Simulation summary

Crystal; Symmetry; Case; Functional; Result; experiment
PdGaF7; P-1; -; rev-vdW-DF2; volume 12 Å^3/atom; -
V₅ScO₁₄; P4/n; -; r²SCAN+U; volume 14 Å^3/atom; -
GaCo₇Zr₄; Amm2; -; DFT (r2SCAN); "modulus of rigidity 46 GPa; E-modulus 126 GPa"; -
LuNi3Cu2; R3m; (10-17) surface, no spin; DFT (r2SCAN); E_surf 2.1 J m-2; -
ordered Sn₀.₁Ge₀.₉; P1̄; -; hybrid DFT (HSE06); "computed smallest valence-to-conduction band separation at the same k-point 0.48 eV; computed SOC-corrected band gap 0.37 eV"; Sn0.1Ge0.9 (alloy, Fd-3m): smallest direct gap 0.53 eV (film, 59 nm, 82 K, photovoltage spectroscopy)
Sc₄Au₃AgO₈; P6₃/mmc; (101̄0) facet; DFT (r2SCAN); E_surf 0.9 J m-2; -
Ti₃C; P3̄m1; (0001) facet; DFT (r2SCAN); work function 4.8 eV; -
Sn₂MgAg₂Cl₈; Pnn2; -; r²SCAN+rVV10; formation enthalpy -1.2 eV per atom; -
RuSb₂O₆; P4₂/mnm; -; DFT (r2SCAN); volume 12 Å^3/atom; -
SrAl4O6; P-31c; -; DFT (r2SCAN); formation enthalpy -3.0 eV per atom; -
CuNa₇Si₈O₈N₈; P1; -; r²SCAN+rVV10; formation enthalpy -1.9 eV per atom; -
CaF₂; P6̄2m; -; hybrid DFT (HSE06); computed smallest valence-to-conduction band separation at the same k-point 9.42 eV; CaF2 (Fm-3m): smallest direct gap 12.1 eV (far-UV reflectance)
InRu₂Sm₃; Cmcm; -; rev-vdW-DF2; "density ρ 9.42 g/cm³; signed distance to the hull of all other phases (positive above) 101 meV atom⁻¹; density of states at the Fermi level 0.63 per eV per atom"; -
Ta15C16; Im-3m; -; DFT (r2SCAN); magnetization M 0.0 μB per atom; -
Fe₆Ta₆Ti; R3̄m; (011̄5) facet; DFT (r2SCAN); E_surf 2.9 J m-2; -
Co₂UB₂; I4/mmm; -; DFT (r2SCAN); magnetization M 0.0 μB per atom; -